Simulation summary

When trigonal CsBaHf6N9 [P312, no. 149] is calculated with r2SCAN, the calculated E_gap is 1.5 eV.
When Na2Zn11S12 [P42/nmc] is calculated with r²SCAN+rVV10, the magnetic moment is 0.0 Bohr magnetons per atom.
When tetragonal YPt4Au4 [I4/mmm, no. 139] is calculated with r2SCAN, the modulus of rigidity is 45 GPa and the elastic modulus is 123 GPa.
When Cs7BaSiAs7S16 [P1] is calculated with r²SCAN+rVV10, the atomic volume is 30 Å³ per atom.
When the (310) surface of TiRe [Pm-3m] is calculated with PBEsol, the electron work function is 3.9 eV.
We ran r²SCAN+D4 on hexagonal Hf4Bi2P3 [P63/mmc, no. 194] and found that its atomic volume is 22 Å³ per atom.
We ran r2SCAN on LaZr2VO8 [I-42m] and found that its ρ_calc is 5.50 g/cc, its formation energy ΔEcp relative to the most competing phases is 106 meV/atom and its cohesion energy is 6.97 eV atom⁻¹.
We ran r2SCAN on tetragonal Ca2WTeO8 [I-4, no. 82] and found that its r2SCAN electronic dielectric constant is 3.59.
When the (0001) surface of CaNi5 [P6/mmm] (sites: 1) is calculated with RPA, on RPBE's structures, the ΔE_H* (RPA) is -0.71 eV, the ΔE_S* (RPA) is -2.60 eV and the E_ads(H) − E_ads(S) (RPA) is 1.90 eV.
We ran r2SCAN on PtGaAl [R-3m] and found that its calculated E_gap is 0.0 eV.
When rhombohedral Sc13NbGe7Se7 [R3, no. 146] is calculated with HSE06, the atomic volume is 21 Å³ per atom.
When the H interstitial in tetragonal ScCo2P2 [I4/mmm, no. 139] is calculated with r2SCAN, the change in the cell's net magnetic moment due to a single hydrogen interstitial is 0.06 Bohr magnetons.
When tetragonal AgIn2AsSe2 [I-4m2, no. 119] is calculated with r²SCAN+rVV10, the modulus of rigidity is 16 GPa and the elastic modulus is 44 GPa.
When monoclinic SbSe2 [C2/m, no. 12] is calculated with DD-r²SCANH with spin-orbit coupling, the calculated E_gap is 1.3 eV.
When tetragonal ScAsSe [P4/nmm, no. 129] is calculated with r2SCAN, the Wulff-averaged surface energy is 0.50 J/m², the area fraction of the dominant facet family in the Wulff shape is 41 %, the Wulff shape flatness is 1.55, the elongation of the Wulff shape is 1, the ECS sphericity is 0.89 and the formation energy of a 5 nm nanoparticle is -1.302 eV atom⁻¹.
When the rhombohedral LiSrCo25Ni15Al4B12(0001) surface [R3m, no. 160] is calculated with RPBE, the H adsorption energy (RPBE) is -0.46 eV.
When monoclinic Hf5N2 [C2/c, no. 15] is calculated with r2SCAN, the ρ_calc is 13.26 g/cc, the formation energy ΔEcp relative to the most competing phases is 24 meV/atom, the cohesion energy is 7.07 eV atom⁻¹ and the N(EF) is 0.56 per eV per atom.
We ran r²SCAN+rVV10 on monoclinic LuVO4 [C2/m, no. 12] and found that its atomic volume is 11 Å³ per atom. Experiment gives LuVO4 (I41/amd) a volume of 12.80 Å³/atom (298 K, diffraction).
We ran HSE06 on Sr3WO6 [P21/c] and found that its calculated lowest direct bandgap is 4.79 eV, its calculated band gap including spin-orbit coupling is 4.56 eV, its ρ_calc is 6.13 g/cc and its formation energy ΔEcp relative to the most competing phases is -35 meV/atom.
When monoclinic Cs2CuNbTe4 [C2, no. 5] is calculated with r2SCAN, the enthalpy of formation is -0.8 eV atom⁻¹.
When a neutral vacant N site in tetragonal Be4PaN4 [P4/nbm, no. 125] (nitrogen-rich environment) is calculated with r2SCAN, the defect formation energy is 4.2 eV.
When triclinic Lu2HfS5 [P-1, no. 2] is calculated with r²SCAN+D4, the magnetic moment is 0.0 Bohr magnetons per atom.
We ran r²SCAN+rVV10 on monoclinic ordered K0.5Li1.5Si2O5 [C2/m, no. 12] and found that its bulk modulus B0 is 56 GPa.
We ran r²SCAN+rVV10 on the triclinic KHTe2O6F2(0 1 0) surface [P1, no. 1] (remark: may be polar) and found that its surface energy per unit area is 0.8 J/m².